First-principles data

MS1 predicts that merenskyite (palladium ditelluride) (-2% axial strain in the [11-20] direction) has an electronic DOS in a window of about ±0.2 eV centered on the Fermi energy of 0.465 states/eV per atom, an average vF of 6.824 10⁵ m/s, a strain energy per atom of 2.722 meV/atom and a uniaxial stress σ (positive in tension) of -1.715 GPa. HSE06 hybrid DFT gives ZrNiCu [I4mm] (at the lattice parameters of TiNiCu) (remark: doubtful: the k-mesh, or the interpolation on it, may be too coarse) an electronic DOS in a window of about ±0.2 eV centered on the Fermi energy of 0.333 states/eV per atom and an average vF of 5.902 10⁵ m/s. r2SCAN meta-GGA predicts that Ta2SiP [P4mm] has an electronic DOS in a window of about ±0.2 eV centered on the Fermi energy of 0.454 states/eV per atom, an average vF of 4.710 10⁵ m/s, an unscreened plasma energy averaged over polarisation directions of 4.496 eV, an intraband plasma frequency ωp (E ∥ ab) of 5.121 eV, a Drude ħω_p (c-axis component) of 2.862 eV and a ρ × λ (directional average) of 13.63 10⁻¹⁶ Ω m². r²SCAN+rVV10 predicts that BaSrCu3O5 [Amm2] (ε_biax = -1% in the (001) plane) has an electronic DOS in a window of about ±0.2 eV centered on the Fermi energy of 0.317 states/eV per atom, a strain energy per atom of 1.488 meV/atom and a mean in-plane stress σ∥ (positive = tensile) of -1.694 GPa. HSE06 hybrid DFT gives ZrPtNiGa [P-6m2] an electronic DOS in a window of about ±0.2 eV centered on the Fermi energy of 0.412 states/eV per atom. DFT-LDA predicts that Ca2Cu2SiGe [P-6m2] has an electronic DOS in a window of about ±0.2 eV centered on the Fermi energy of 0.785 states/eV per atom. HISS gives W3TiC4 [P-6m2] an electronic DOS in a window of about ±0.2 eV centered on the Fermi energy of 0.227 states/eV per atom, a spin polarization around the Fermi energy of 41.62 % and a largest single-site spin moment (m_max) of 0.361 μ_B. r2SCAN meta-GGA gives iridium diselenide (IrSe2) [P42/mnm] an electronic DOS in a window of about ±0.2 eV centered on the Fermi energy of 1.112 states/eV per atom. LDA (VWN) gives Ti5Mo [P4/mmm] an electronic DOS in a window of about ±0.2 eV centered on the Fermi energy of 1.990 states/eV per atom. r2SCAN meta-GGA gives D019 Fe3Sn [P63/mmc] (+1% uniaxial strain along [1-100]) an electronic DOS in a window of about ±0.2 eV centered on the Fermi energy of 0.537 states/eV per atom, a spin polarization around the Fermi energy of -32.58 % and a largest single-site spin moment (m_max) of 2.801 μ_B. In experiments on unstrained Fe3Sn (P63/mmc), the ordered moment is 2.2 μB (for Fe, saturation magnetisation). LAK gives Sc2ZrN3 [Immm] (ε = -1.5% along [010], all other strain components zero) an electronic DOS in a window of about ±0.2 eV centered on the Fermi energy of 0.182 states/eV per atom. HSE06 hybrid DFT predicts that MgSrAu2Zn2 [P-3m1] has an electronic DOS in a window of about ±0.2 eV centered on the Fermi energy of 0.308 states/eV per atom.